First-principles data

H₂CdSiO₄ [Pm] / AM05 / calculated VBM–CBM gap: 2.2 eV
Sn₂KAsBr₂ [P6̄m2], +1.2% [0001]/[112̄0] shear strain / PBEsol / calculated VBM–CBM gap: 0.0 eV
rutile (TiO₂), pressure: 2.5 GPa / HSEsol / calculated VBM–CBM gap: 3.2 eV [experimental value: TiO2 (rutile, P42/mnm) at ambient pressure: band gap 3.0 eV (direct)]
GaCoMn₂N [P4/mmm], +6.75% [100]/[001] shear strain / PBEsol / calculated VBM–CBM gap: 0.0 eV
MnTe [P63/mmc], +1.2% biaxial strain in the (0001) plane / TPSS / calculated VBM–CBM gap: 0.0 eV [experimental value: MnTe (P63/mmc): band gap 1.3 eV (roughly, an indirect gap, at liquid-helium temperature, on a bulk sample)]
FeTaGe [P6̄2m], FM ordering / PBEsol / calculated VBM–CBM gap: 0.0 eV
ScAgSb₂O₇ [I4̄m2], pressure: 2.5 GPa / PW91 / calculated VBM–CBM gap: 0.0 eV
Ni₇PdGe₄Si₄ [Pm], +2.25% (001) biaxial strain / r²SCAN / calculated VBM–CBM gap: 0.0 eV
Na7LiB4O10 [P1], +2% biaxial strain in the (001) plane / HSE06@PBE / calculated VBM–CBM gap: 5.3 eV
AuZn [Pm-3m], on the lattice of MnZn / AM05 / calculated VBM–CBM gap: 0.0 eV [experimental value: unstrained AuZn (CsCl type, Pm-3m): band gap 0 eV (a metal, no gap)]
AlGaInAs₃ [P3m1] / HSE03 / calculated VBM–CBM gap: 0.6 eV
SnMg₂O₃ [P3̄m1] / LDA / calculated VBM–CBM gap: 0.6 eV
CuGeSeTe [P4/mmm] / PBEsol / calculated VBM–CBM gap: 0.0 eV
NbTiN₂ [P4/mmm] / optB86b-vdW / calculated VBM–CBM gap: 0.0 eV
W2MoGe3Si3 [I4mm], +1% biaxial strain in the (001) plane / revTPSS / calculated VBM–CBM gap: 0.0 eV
InPd₂Sb [Pmma], -1% (010) biaxial strain / PBE / calculated VBM–CBM gap: 0.0 eV
TiSiN [I4̄m2] / rSCAN / calculated VBM–CBM gap: 0.0 eV
PtZrSe₄ [P2/m], +2.25% [001]/[010] shear strain / rev-vdW-DF2 (remark: doubtful: so small a gap may close between the k-points) / calculated VBM–CBM gap: 0.0 eV
InAl₅As₆ [Cm] / GW (G0W0 from PBE) / calculated VBM–CBM gap: 1.9 eV
CaF₂ [Fm3̄m], +3% strain along the [001] axis, no transverse cell relaxation / HSE06@PBE / calculated VBM–CBM gap: 9.2 eV [experimental value: unstrained CaF2 (Fm-3m): band gap 11.8 eV (indirect)]
Ta₂SrBaO₆ [P4/mmm], with the lattice vectors of BaSrRu₂O₆ / PBEsol / calculated VBM–CBM gap: 0.0 eV
Pt₂GeSi [Pmc2₁], +1.5% (001) biaxial strain / PW91 / calculated VBM–CBM gap: 0.0 eV
InGa2AlO6 [Cm], -0.75% biaxial strain in the (010) plane / HSE06@PBE / calculated VBM–CBM gap: 3.7 eV
Al₃PAs₂ [P3m1] / HSE06@PBE / calculated VBM–CBM gap: 2.1 eV
Li8PbO6 [R-3] / HSE06@PBE / calculated VBM–CBM gap: 4.0 eV
GeSi₂O₆ [C2], +1% uniaxial strain parallel to [001] / PBEsol / calculated VBM–CBM gap: 4.7 eV
NiNaKF₄ [I4mm], +2% uniaxial strain parallel to [110] / PW91 / calculated VBM–CBM gap: 0.8 eV
Ti₂SrBaO₆ [P4/mmm] / PBE / calculated VBM–CBM gap: 1.7 eV [experimental value: Ba0.5Sr0.5TiO3 (alloy, Pm-3m): optical gap 3.96 eV (film)]
Ru₄Ge₃Si [R3], +1% (0001) biaxial strain / PBEsol (remark: doubtful: the gap is so narrow that the bands may be crossed or inverted) / calculated VBM–CBM gap: 0.1 eV
InAlN2 [P3m1], +0.5% uniaxial strain along [0001] / GW (G0W0 from PBE) / calculated VBM–CBM gap: 1.8 eV [experimental value: Al0.5In0.5N (alloy, wurtzite, P63mc): optical gap 2.56 eV (film, sputtered on sapphire, degenerate n-type 10^20-10^21 cm-3, Burstein-Moss shifted)]
In₄PAsSb₂ [P3m1] / PBE / calculated VBM–CBM gap: 0.0 eV
CuSbSe₂ [P3m1] / r²SCAN / calculated VBM–CBM gap: 0.0 eV [experimental value: CuSbSe2 (Pnma): optical gap 1.04 eV (taken as an indirect gap, at an unstated temperature, by diffuse reflectance, on a powder)]